compound  space group  system  functional  result  expt.
SnLi₅  P6/mmm  -  PBE  E_f -0.29 eV/atom  -
Au₂IrHo₆  P6̄2m  -  PBEsol, harmonic  lowest Γ-point optical phonon frequency (PBEsol, negative if imaginary) 43 cm⁻¹; GGA-PBEsol frequency of the top Gamma-point phonon excluding the LO shift 153 cm⁻¹; minimum phonon wavenumber over wave vectors that double the unit cell (DFT-PBEsol, negative when imaginary) 5 cm⁻¹; upper edge of the PBEsol phonon spectrum 153 cm⁻¹  -
BaSr2Ag3P3  P-62m  -  r2SCAN  volume per atom 24.5 Å3/atom  -
CdTl₂SiSe₄  I4̄2m  -  r2SCAN+rVV10  E_f -0.60 eV/atom  -
MnFe2GeO6  R-3  -  r2SCAN+U  magnetic moment per atom 0.00 μB/atom  -
Ga₂PtLu  Cmcm  no spin  PBE  volume per atom 18.1 Å3/atom  -
C₂I  Pmma  -  r2SCAN  calculated energy gap 0.00 eV  -
Ga₃CuNi₂Zr₃  P6̄2m  -  r2SCAN  volume per atom 15.8 Å3/atom  -
Mg2Cd2SeS3  Pmc21  -  HSE06  calculated smallest direct gap 2.54 eV  -
Li3AlP2  Ibam  -  the Wannier-Mott model (on r2SCAN's masses and permittivity)  calculated exciton binding energy E_b accounted for in the optical band gap 0.09 eV  -
NaLiTe  P63/mmc  -  r2SCAN  E_f -1.13 eV/atom  -
Hf2GeN4  Fd-3m  -  r2SCAN  magnetic moment per atom 0.00 μB/atom  -
NaFeO2  R3  -  r2SCAN+U  largest atomic magnetic moment 3.72 μB; saturation magnetic polarisation J_s 0.00 T; energetic preference for ferromagnetism over the lowest-lying alternative ordering -247 meV per magnetic atom  NaFeO2 (R-3m): saturation moment per atom = 1.25 μB (in a saturating field, pulsed-field magnetization to 25 T); NaFeO2 (β, Pna21): ordered moment = 4.2 μB (for Fe, 290 K)
magnesium tin nitride  R3̄m  -  r2SCAN  magnetic moment per atom 0.00 μB/atom  -
In₃CdIr₂Ba₂  Cm  -  r2SCAN  magnetic moment per atom 0.00 μB/atom  -
LiF  Fm-3m  -  r2SCAN  ρ 2.71 g/cm3; energy relative to competing phases -764 meV/atom; atomisation energy per atom 4.40 eV/atom  density = 2.6 g/cm³ (single crystal, 293 K), cohesive energy = 204 kcal/mol (six-coordinate structure)
TlNdC₄N₄  P4/nbm  -  r2SCAN  volume per atom 17.5 Å3/atom  -
B2 RuTi  Pm3̄m  -  PBE  ρ 8.45 g/cm3; energy relative to competing phases -513 meV/atom; atomisation energy per atom 6.77 eV/atom; density of states at the Fermi level 0.26 per eV per atom  -
ZrN₂  I4/mcm  -  r2SCAN  elastic shear modulus 159 GPa; Young modulus 400 GPa  -
AlCuTi₂B₅  Cmcm  no spin  r2SCAN  E_f -0.76 eV/atom  -
V₃Mn₂O₈  R3̄m  -  r2SCAN  E_f -2.37 eV/atom  -
TcMoO₅  P4/n  -  r2SCAN+U  largest atomic magnetic moment 1.21 μB; saturation magnetic polarisation J_s 0.00 T; absolute spin polarisation at the Fermi level 0.0 %; energetic preference for ferromagnetism over the lowest-lying alternative ordering -162 meV per magnetic atom  -
Ni₂NaKF₆  Cmcm  -  r2SCAN  ρ 4.01 g/cm3; energy relative to competing phases 21 meV/atom; atomisation energy per atom 4.24 eV/atom  -
Bi3O4F  P2/c  -  r2SCAN  optical dielectric constant calculated with r2SCAN 4.56  -